Within MS2, InVO₄ (indium vanadate) (Cmcm) is found to have an elastic stiffness coefficient c33 of 144 GPa, an elastic stiffness coefficient c44 of 45.8 GPa and an elastic stiffness coefficient c66 of 35.2 GPa.
TiBr₂ (titanium dibromide) (P3̄m1) was studied in r²SCAN0, where its theoretical energy gap equals 4.02 eV.
In the lab, Li2 Se4 Sn1 Zn1 (Pc) shows a band gap of 2.0 eV (monoclinic). Li2 Se4 Sn1 Zn1 (Pc) (r²SCAN-relaxed geometry) was studied in DD-RSH-CAM with spin-orbit coupling, where its theoretical direct gap Eg^dir equals 3.14 eV.
antiperovskite MgNi₃C was studied in r²SCAN+D4, where its ΔHf equals -0.10 eV/atom.
Experimentally, EuS (Fm-3m) has a volume of 26.58 Å³/atom (diffraction). rock-salt europium(II) sulfide (Fm3̄m) was studied in DFT-HSE06, where its cell volume per atom equals 26.6 Å³/atom.
Measurements on NaSbS2 (C2/c) find an optical gap of 1.73 eV (at room temperature, by diffuse reflectance, on a powder). Within r²SCAN with spin-orbit coupling, monoclinic NaSbS2 (C2/c) (on the r2SCAN structure) is found to have a theoretical energy gap of 1.15 eV.
Experiment gives BaSO4 (Pnma) a formation enthalpy of -1473 kJ/mol (barite, 298 K). BaSO₄ (barium sulfate) (Pnma) was studied in BLYP, where its ΔHf equals -2.19 eV/atom.
Experimentally, CaF2 (Fm-3m) has a volume of 13.50 Å³/atom (100 K, diffraction). CaF2 (Fm-3m) was studied in vdW-DF2, where its cell volume per atom equals 14.2 Å³/atom.
As measured, PtSe2 (P-3m1) has a = 3.724, c = 5.062 Å (trigonal, C6). Within DFT-PBE, PtSe2 (P-3m1) (remark: it relaxed far from the starting structure) is found to have an a-axis lattice constant of 3.751 angstrom and a lattice parameter c of 6.499 angstrom.
As measured, LiNb3O8 (P21/c) has a volume of 11.40 Å³/atom (diffraction). Within DFT (LDA), LiNb3O8 (P21/c) is found to have a cell volume per atom of 11.0 Å³/atom.
Within PBE0, As1 I1 Se1 (P2₁/c) (remark: it relaxed far from the starting structure) is found to have an a-axis lattice constant of 9.862 angstrom, a lattice parameter b of 4.385 angstrom, a lattice parameter c of 14.210 angstrom and an interaxial angle β of 135.49 degrees.
In the lab, K2O (Fm-3m) shows a volume of 22.22 Å³/atom (diffraction). Within vdW-DF-cx, antifluorite dipotassium oxide (Fm3̄m) is found to have a cell volume per atom of 21.5 Å³/atom.
Experimentally, HfC (Fm-3m) has a formation enthalpy of -208 kJ/mol (NaCl-type). rock-salt hafnium carbide (Fm3̄m) was studied in PET-OMat (a learned potential that was trained on PBE), at its own relaxed structure and not DFT's, where its ΔHf equals -0.95 eV/atom.
Within G0W0@r²SCAN, BiPS4 (Ibca) (on the r2SCAN+rVV10 structure) is found to have a theoretical energy gap of 2.50 eV.
In the lab, NaNbO3 (Pbcm) shows a volume of 11.89 Å³/atom (diffraction). Within AM05, P-phase NaNbO3 (Pbcm) is found to have a cell volume per atom of 12.0 Å³/atom.
Within r²SCAN-L, As1 K3 S11 Ta2 (Cc) is found to have an a-axis lattice constant of 14.433 angstrom, a lattice parameter b of 12.609 angstrom, a lattice parameter c of 9.577 angstrom and an interaxial angle β of 99.98 degrees.
In the lab, Cs3Nb2AsSe11 (Cc) shows a volume of 31.08 Å³/atom (diffraction). Within HSEsol, Cs3Nb2AsSe11 (Cc) is found to have a cell volume per atom of 31.2 Å³/atom.
Experimentally, SnTe (Fm-3m) has a bulk modulus of 43.5 GPa (cubic, 300 K). Within r²SCAN+D4, NaCl-type tin(II) telluride is found to have a bulk modulus B of 46 GPa.
In experiments on MnTiO3 (R-3), the ordered moment is 4.6 μB (for Mn, neutron diffraction). pyrophanite (MnTiO3) (R-3) was studied in r²SCAN+rVV10, where its spin magnetic moment μS on the manganese atom equals 4.03 Bohr magnetons.
In the lab, Ta3N5 (Cmcm) shows a volume of 12.82 Å³/atom (diffraction). anosovite-type tantalum(V) nitride was studied in r²SCAN-L, where its cell volume per atom equals 12.9 Å³/atom.
In experiments on Cu2CdSnSe4 (I-42m), the volume is 24.26 Å³/atom (diffraction). Within DFT-r2SCAN, stannite Cu2CdSnSe4 (I-42m) is found to have a cell volume per atom of 24.6 Å³/atom.
In the lab, ZnS (F-43m) shows a = 5.409 Å (cubic). Within DFT-PBE, zinc-blende ZnS is found to have an a-axis lattice constant of 5.444 angstrom.
Within rVV10, Cd1 Cs1 In1 Te3 (C2/c) is found to have an a-axis lattice constant of 12.737 angstrom, a lattice parameter b of 12.737 angstrom, a lattice parameter c of 24.770 angstrom and an interaxial angle β of 97.41 degrees.
In the lab, ScFe2 (P63/mmc) shows a net moment of 0.967 μB/atom (at 4.2 K, by magnetometry). MgZn2-type ScFe₂ was studied in BLYP, where its magnetic moment equals 0.90 μB per atom.
Within r²SCAN+rVV10, pyrite iron(II) disulfide is found to have a magnetic moment of 0.00 μB per atom.
Measurements on LiTi2O4 (Fd-3m) find a highest zone-centre phonon of 625 cm⁻¹ (at 294 K, by Raman scattering, on a single-crystalline film). Within vdW-DF2, spinel LiTi2O4 (Fd-3m) (remark: without LO-TO splitting) is found to have a top zone-centre optical mode of 603 1/cm.
FeGe(OH)6 (P1) was studied in revPBE+D3 (remark: D3 may have made this false; in the model cell's axes, which needn't be the real crystal's), where its elastic stiffness coefficient c11 equals 164 GPa, its elastic stiffness coefficient c12 equals 37.8 GPa, its elastic stiffness coefficient c13 equals 39.8 GPa, its elastic stiffness coefficient c33 equals 176 GPa, its elastic stiffness coefficient c44 equals 37.5 GPa and its elastic stiffness coefficient c66 equals 41.3 GPa.
In experiments on ScRh3 (Pm-3m), the formation enthalpy is -207 kJ/mol, or -0.536 eV per atom (give or take 0.015, by direct synthesis calorimetry). Within B3LYP, L12 ScRh₃ is found to have a ΔHf of -0.84 eV/atom.
Within r²SCAN+rVV10, MgGa₂S₄ (magnesium thiogallate) (C2/c) is found to have an a-axis lattice constant of 12.732 angstrom, a lattice parameter b of 22.542 angstrom, a lattice parameter c of 6.387 angstrom and an interaxial angle β of 108.67 degrees.
When Al1 Ge1 Na1 (P4/nmm) is measured, the volume is 21.46 Å³/atom (diffraction). Al1 Ge1 Na1 (P4/nmm) was studied in AM05, where its cell volume per atom equals 21.1 Å³/atom.
Within PBEsol, at 300 K with vibrations, on the crystal relaxed again in that, Cs2KMnF6 (Fm-3m) is found to have a cell volume per atom of 18.8 Å³/atom.
In the lab, Fe2O3 (R-3c) shows a volume of 10.06 Å³/atom (diffraction). alpha-iron(III) oxide (R3̄c) was studied in r²SCAN0, where its cell volume per atom equals 9.9 Å³/atom.